Simulation summary

Crystal  Symmetry  Theory  Result  experiment
PbF2  Fm-3m  r2SCANh  a-axis length 5.913 Å  a = 5.93 Å (β, fluorite, 298 K)
NaBa4Sb3O12  Im-3m  PBE+D3  a-axis length 8.329 Å  a = 8.278 Å (298 K, diffraction)
Zn2GeO4  R-3  DFT (r2SCAN)  a-axis length 14.249 Å; lattice parameter c 9.516 Å  a = 14.233, c = 9.526 Å (undoped, XRD Rietveld refinement)
KAg2PS4  I-42m  DFT (r2SCAN)  a-axis length 6.628 Å; lattice parameter c 8.257 Å  a = 6.598, c = 8.155 Å (single crystal, 293 K, single-crystal X-ray diffraction)
orthorhombic perovskite SrPbO3  -  HSE06+D3  a-axis length 5.928 Å; b 8.245 Å; lattice parameter c 5.796 Å  a = 5.954 Å (powder, diffraction, on the paper's own axes)
Rb5Li6B11O22  C2  MS2  a-axis length 11.658 Å; b 7.096 Å; lattice parameter c 13.777 Å; β angle 107.41 deg  -
BaHgS2  Pmc2_1  rev-vdW-DF2  a-axis length 4.222 Å; b 14.387 Å; lattice parameter c 7.337 Å  a = 4.217, b = 14.409, c = 7.335 Å (296 K, diffraction, on the paper's own axes)
IrSi3  P6_3mc  DFT-PBE  a-axis length 4.778 Å; lattice parameter c 6.425 Å  a = 4.351, c = 6.622 Å (diffraction)
L21 Ni2MnSn  -  DFT (r2SCAN)  a-axis length 6.027 Å  a = 6.059 Å (D0_3)
rock-salt CaSe  Fm-3m  DFT-PBE  a-axis length 5.958 Å  a = 5.91 Å (rocksalt)
BaTi4O9  Pmmn  B3LYP  a-axis length 3.794 Å; b 14.686 Å; lattice parameter c 6.384 Å  a = 3.797, b = 14.532, c = 6.294 Å (X-ray powder diffraction, on the paper's own axes)
YNiAl2  Cmcm  r2SCAN+rVV10  a-axis length 4.025 Å; b 10.254 Å; lattice parameter c 6.819 Å  -
fayalite (Fe2SiO4)  -  r2SCAN+D4  a-axis length 10.350 Å; b 6.041 Å; lattice parameter c 4.813 Å  a = 10.39, b = 6.055, c = 4.798 Å (296 K, diffraction, on the paper's own axes)
KH  Fm-3m  revPBE+D3  a-axis length 5.614 Å  a = 5.7 Å (B1)
CaFeSi2O6  C2/c  hybrid DFT (HSE06)  a-axis length 9.870 Å; b 9.059 Å; lattice parameter c 5.270 Å; β angle 105.15 deg  a = 9.845, b = 9.029, c = 5.245 Å (single crystal, 298 K, single-crystal X-ray diffraction, on the paper's own axes)
post-perovskite CaPtO3  -  PBE0  a-axis length 3.119 Å; b 9.947 Å; lattice parameter c 7.313 Å  a = 3.126, b = 9.92, c = 7.351 Å (on the paper's own axes)
LaAuSb2  P4/nmm  r2SCAN0  a-axis length 4.409 Å; lattice parameter c 10.773 Å  a = 4.434, c = 10.472 Å (tetragonal ZrCuSi2 type, powder XRD)
A15 V3Ga  Pm-3n  PBE0  a-axis length 4.896 Å  a = 4.816 Å (A15)
δ-NbNi3  -  rVV10  a-axis length 4.276 Å; b 5.151 Å; lattice parameter c 4.586 Å  a = 4.26, b = 5.116, c = 4.565 Å (diffraction, on the paper's own axes)
cubic CsPbCl3  Pm-3m  DFT (LDA)  a-axis length 5.522 Å  a = 5.605 Å (perovskite, high-temperature form, above 47 C)
KV4O10  Cmcm  PBE+D3  a-axis length 3.661 Å; b 11.441 Å; lattice parameter c 19.081 Å  a = 3.678, b = 11.612, c = 18.633 Å (diffraction, on the paper's own axes)
K2FeGe3Se8  P2_1  PBE0  a-axis length 7.537 Å; b 13.017 Å; lattice parameter c 17.818 Å; β angle 97.70 deg  -
defect chalcopyrite CdIn2Te4  I-4  DFT (LDA)  a-axis length 6.152 Å; lattice parameter c 12.279 Å  a = 6.205, c = 12.401 Å (X-ray diffraction)
Gd2CuO4  I4/mmm  revPBE+D3  a-axis length 3.885 Å; lattice parameter c 11.793 Å  a = 3.89, c = 11.85 Å (tetragonal)